Computed values

HfTiAsP [P-3m1], Pb substituting for As, 1 in 8; r2SCAN+rVV10; DOS within ~0.4 eV of E$_{F}$ 0.368 states/eV per atom
PtTa2S2Se4, P substituting for Se (3-fold site) in a sheet, 12.5% P; r²SCAN; DOS within ~0.4 eV of E$_{F}$ 0.201 states/eV per atom
Ir2Si [Pnma]; TM; DOS within ~0.4 eV of E$_{F}$ 0.482 states/eV per atom
rocksalt CrN [Fm$\bar{3}$m, cubic]; BEEF-vdW (remark: not the ground state); DOS within ~0.4 eV of E$_{F}$ 0.898 states/eV per atom; spin polarization near E$_{F}$ 55.55 %; maximum atom-resolved spin moment 2.281 μ_B [lab value: ordered moment 2.4 μB (for Cr, in the orthorhombic phase below the Néel point, by neutron diffraction)]